Simulation summary

Q: What does PET-OMat-S (machine-learned potential) give for substitutional manganese on the vanadium site in V2Ru3 (space group #139) (substitution level 1/10)?
A: The substitution energy is 0.6 eV.

Task: estimate the PBEsol result for a (110)-oriented surface of Ti2Mo2Ru (space group #139) (8.7 Å thick film).
Answer: density of states within about 0.2 eV of the Fermi level 0.745 states/eV per atom

Q: What does optB88-vdW give for a (11-20)-oriented surface of ordered Sc0.5Al0.5N (space group #156) (8.3 Å thick film) (remark: doubtful: it includes the strain energy of another functional's geometry)?
A: The surface energy is 1.8 J/m².

Task: estimate the HSE12s result for Ag2AlBO4 (space group I-4).
Answer: theoretical band gap 2.8 eV

Q: What does r2SCAN+SOC give for a (100)-oriented surface of Ga2Sn2Bi (space group #127) (4.3 Å thick film) (remark: doubtful: it includes the strain energy of another functional's geometry)?
A: The surface energy is 0.3 J/m².

Q: What does MACE-MPA-0 (machine-learned potential) give for In6AlP2As5 (space group #160)?
A: The bulk modulus is 59 GPa.

Q: What does PBEsol give for substitutional titanium on the scandium site in Sc4Ru3In (space group #123) (substitution level 1/16)?
A: The substitution energy is 0.0 eV.

Q: What does SevenNet-0 (machine-learned potential) give for substitutional selenium on the tin site in rutile tin dioxide (space group #136) (substitution level 1/8)?
A: The substitution energy is 4.4 eV.

Q: What does r2SCAN give for a (100)-oriented surface of BaScSi (space group #129) (9.5 Å thick film)?
A: The mean distance to the nearest neighbour is 2.946 Å, the distance between the film's outermost nuclei is 7.916 Å and the shortest distance between two atoms is 2.681 Å.

Q: What does r2SCAN give for IrNi2Pd3 (space group #38)?
A: The volume is 14 Å³ per atom.

Q: What does PBEsol give for a (110)-oriented surface of CaPtPdIn (space group #216) (9.4 Å thick film) (remark: doubtful)?
A: The work function is 3.2 eV.

Task: estimate the optB88-vdW result for the (010) surface of Ag2In5Sn (space group Cm) (4.8 Å film) (remark: doubtful: it includes the strain energy of another functional's geometry).
Answer: surface energy 0.5 J/m²

Task: estimate the PBEsol+D3(BJ) result for substitutional phosphorus on the silicon site in copper metasilicate (space group #51) (dopant: P, 25%) (remark: not the ground state).
Answer: net spin moment of the cell 3 μB and largest spin moment on one atom 0.526 μB

Task: estimate the HISS result for V3B4 (space group #12).
Answer: theoretical band gap 0.0 eV

Q: What does optB86b-vdW give for substitutional gold on the palladium site in Mg3Pd3In (space group #166) (substitution level 1/12) (remark: doubtful: it includes the strain energy of another functional's geometry)?
A: The substitution energy is 0.5 eV.

Q: What does HSE12s give for substitutional nickel on the zinc site in RhZnSn (space group #216) (substitution level 1/8)?
A: The density of states within about 0.4 eV of the Fermi level is 0.415 states/eV per atom.

Task: estimate the LDA result for RuCuAl3 (space group #107) (remark: doubtful: it includes the strain energy of another functional's geometry).
Answer: energy of formation -0.4 eV per atom

Task: estimate the PBEsol result for substitutional strontium on the rubidium site in Rb2CoS2 (space group #72) (substitution level 1/12) (remark: not the ground state).
Answer: density of states within about 0.4 eV of the Fermi level 0.562 states/eV per atom, spin polarisation near the Fermi level -72.39 %, net spin moment of the cell 17 μB and largest spin moment on one atom 2.128 μB

Task: estimate the PBEsol result for LaWB4 (space group #65).
Answer: energy of formation -0.5 eV per atom

Q: What does HSE06 give for a (11-20)-oriented surface of MnPdS2 (space group #166) (6.2 Å thick film)?
A: The theoretical band gap is 0.0 eV.

Task: estimate the rVV10 result for a 2D form of NbW4S8Se2 (space group #8) (number of layers: 1).
Answer: cleavage energy 0.5 J/m²

Q: What does PET-MAD-S 1.6 (machine-learned potential) give for a (10-10)-oriented surface of Mg2Ni3P (space group #194) (8.5 Å thick film)?
A: The surface energy is 1.6 J/m².

Q: What does r2SCAN+D3(BJ)-ATM give for substitutional fluorine on the oxygen site in Na2LaO6I (space group #148) (substitution level 1/18)?
A: The net spin moment of the cell is 1 μB and the largest spin moment on one atom is 0.163 μB.

Task: estimate the HSE06 result for ordered Cu2ZnSnSe0.5S3.5 (space group #9) (long dopant–dopant distance).
Answer: shortest distance between the two Se atoms 5.572 Å

Task: estimate the WC result for a (110)-oriented surface of YNiCu (space group #51) (9.4 Å thick film).
Answer: work function 2.9 eV

Task: estimate the SG4 result for Nb5Pt4Cu (space group #123) (remark: doubtful: it includes the strain energy of another functional's geometry).
Answer: energy of formation -0.5 eV per atom

When undoped GeS0.5Se0.5 (alloy, Pnma) is measured, the band gap is 1.38 eV (polarised absorption and photoreflectance).
Task: estimate the HSE06 result for a neutral missing germanium atom (site 5 of 6) in ordered GeS0.5Se0.5 (space group #156) (calculated in a cell of 48 atoms).
Answer: theoretical widest gap near the Fermi level 0.337 eV and theoretical gap between filled and empty levels 0.000 eV

Q: What does HSEsol give for Co6Ni3Cu (space group #38)?
A: The theoretical band gap is 0.0 eV.

Q: What does HLE17 give for substitutional arsenic on the selenium site (site 3 of 3) in ordered GeS0.5Se1.5 (space group #8) (dopant: As, 8.33%)?
A: The net spin moment of the cell is 1 μB and the largest spin moment on one atom is 0.476 μB.

Q: What does r2SCAN give for a neutral missing palladium atom in 1T-palladium diselenide (space group #164) (calculated in a cell of 27 atoms)?
A: The density of states within about 0.4 eV of the Fermi level is 0.431 states/eV per atom.

Q: What does sX-LDA give for substitutional bismuth on the germanium site in SrSnGeO5 (space group #15) (substitution level 1/4) (remark: doubtful)?
A: The theoretical widest gap near the Fermi level is 1.179 eV.

Q: What does r2SCAN give for a neutral La vacancy (site 2 of 3) in La5Ti2O12 (space group C2/m) (38-atom cell)?
A: The mean outward shift of the defect site's first shell of neighbours is 0.226 Å and the largest shift of a host atom is 0.466 Å.